Experiment gives Ga3AlN4 (alloy, P63mc) a band gap of 3.95 eV (film, 106 nm, 300 K, spectroscopic ellipsometry). According to revTPSS, a neutral Ga vacancy (site 3 of 3) in Ga3AlN4 (R3m) (32-atom cell) (remark: doubtful) has a theoretical maximum bandgap in the neighbourhood of the Fermi energy of 0.479 eV.
According to HSE, a film with its surfaces parallel to the (100) planes of AlGaZn₂La (thickness ≈ 10 Å, indexed as {100} in the underlying tetragonal cell) has a density of electronic states g(E) within roughly 0.2 eV on either side of the Fermi level of 0.465 states/eV per atom.
At the r2SCAN+D4 level, Sr_Na in hexagonal InCa₃Na₃P₄ (P6₃mc) (1-in-12 replacement) shows a substitution energy of -0.03 eV.
According to r²SCAN, a neutral In-on-Au antisite (11-fold site) in CoPdAu2In (P3m1) (30-atom cell) has an average outward movement of the atoms coordinating the defect site of 0.019 angstrom and a max. displacement of host atoms of 0.106 angstrom.
At the SOGGA level, Sn_Al (site 1 of 3) in orthorhombic Al₈CoHf₂ (Cmmm) (1-in-24 replacement) shows a density of electronic states g(E) within roughly 0.4 eV on either side of the Fermi level of 0.388 states/eV per atom.
In experiments on Li (R-3m), the volume is 21.06 Å³/atom (20 K, diffraction). At the vdW-DF level, 9R Li (R-3m) shows a volume of 20.1 Å3/atom.
At the GGA-PBEsol level, orthorhombic FeMnGe (Cmcm) shows a volume of 11.7 Å3/atom.
At the DFT-LDA level, orthorhombic CdRb₂FCl₃ (Immm) shows a direction-averaged hole mass mh (harmonic mean) of 1.122 mₑ.
At the r²SCAN level, tetragonal TaTi (P4/mmm) shows an E_f of 0.08 eV per atom.
According to GGA-PBEsol, rhombohedral LuNa₃Cl₆ (R-3) has a Debye temperature derived from elastic moduli of 206.9 K.
In experiments on bulk CdTe (F-43m), the band gap is 1.45 eV (298 K). According to HSE, a (0 0 1) slab of orthorhombic CdTe (Pnma) (film thickness 11.5 Å) has a theoretical band-gap energy of 2.02 eV.
At the optB88-vdW level, neutral Sc_Ir in tetragonal CuIr₂Sc₃ (P4/mmm) (cell size N_atoms = 24) shows a density of electronic states g(E) within roughly 0.4 eV on either side of the Fermi level of 0.664 states/eV per atom.